Computed values

Formula & Space group & Case & experiment & Method & Remark & Result \\
\hline
CuMnO2 & P-1 & keeping the NaMnO2 lattice & unstrained CuMnO2 (triclinic, magnetically ordered, P-1): ordered moment = 3.05 μB (powder, for Mn, earlier neutron diffraction) & DFT (PBEsol) & doubtful: the cells may differ in a second way, such as a distortion that only some of them made, so their differences needn't come from the stated change & largest single-site spin moment (m_max) 3.766 μB \\
ordered AlP0.25As0.5Sb0.25 & P3m1 & - & - & hybrid DFT (HSE06) & - & calculated energy band gap 1.15 eV \\
GeF2 & Pnma & +1.5% strain applied along the [010] axis & unstrained GeF2 (orthorhombic, P212121): density = 3.64 g/cm³ (298 K) & rev-vdW-DF2 & - & cell length a 8.311 Å; unit-cell parameter b 5.390 Å; c-axis lattice parameter 4.308 Å; crystallographic density D_x 3.808 g/cm^3; nearest-neighbor distance averaged over all atoms 1.903 Å; shortest F nearest-neighbour distance 1.856 Å \\
MnFe2 & C2/m & -2.4% strain applied along the [001] axis & - & DFT-LDA & - & electronic density of states near the Fermi level (within about 0.4 eV) 1.125 states/eV per atom; largest single-site spin moment (m_max) 1.733 μB \\
B2 IrAl & Pm-3m & -1% uniaxial strain along [111] & unstrained IrAl (CsCl type, Pm-3m): a = 2.983 Å; unstrained IrAl (Pm-3m): density = 13.709 g/cm³ (X-ray) & DFT-LDA & - & cell length a 2.973 Å; crystallographic density D_x 13.85 g/cm^3; nearest-neighbor distance averaged over all atoms 2.553 Å; shortest Ir nearest-neighbour distance 2.553 Å; maximum distance from Ir to its first-shell neighbors 2.582 Å; average strain perpendicular to the loading direction 0.270 % \\
NaLaFeTaO6 & F-43m & - & - & vdW-DF-C09 & - & electronic density of states near the Fermi level (within about 0.2 eV) 0.294 states/eV per atom; spin polarization around the Fermi energy 7.64 %; largest single-site spin moment (m_max) 3.717 μB \\
Si3C & P3m1 & +2.4% biaxial strain in the (0001) plane & - & DFT (r2SCAN) & - & mean atomic volume 15.7 Å3/atom \\
TiW4Ru5 & P4/mmm & biaxially strained by +2.4% in the (001) plane, cell otherwise fixed & - & DFT-LDA & - & calculated energy band gap 0.00 eV \\
Ba2InSbSe5 & Cmc21 & +2.25% uniaxial strain along [001], other dimensions held & unstrained Ba2InSbSe5 (Cmc21): optical gap = 1.92 eV (at an unstated temperature) & DFT (PBEsol) & - & calculated energy band gap 0.76 eV \\
Co3Ag & Pmmm & - & - & EAM (force field) & - & mean atomic volume 12.9 Å3/atom \\
La2ScFeO6 & R-3 & at 5 GPa & - & DFT (PBEsol) & doubtful & mean atomic volume 11.5 Å3/atom \\
CaMnSnO4 & Imma & +3% uniaxial strain along [100] & - & DFT (PBE) & - & mean atomic volume 14.2 Å3/atom \\
La2ScLuO6 & P4/mmm & - & - & MACE-MPA-0 (machine-learned potential) & - & mean atomic volume 14.3 Å3/atom \\
YSi2NbO8 & I-4m2 & - & - & MACE-MPA-0 (machine-learned potential) & - & B_0 183 GPa \\
ordered TlGaS0.5Se1.5 & P3m1 & under an applied pressure of 0.5 GPa & - & hybrid DFT (HSE06) & doubtful: the step to a band edge, which was taken from another method's bands, may not hold here & calculated energy band gap 0.43 eV \\
Hg2CdTe3 & C2 & -1.2% biaxial strain in the (001) plane & - & DFT-LDA & - & elastic strain energy 1.272 meV per atom; mean biaxial stress (tension positive) -0.592 GPa \\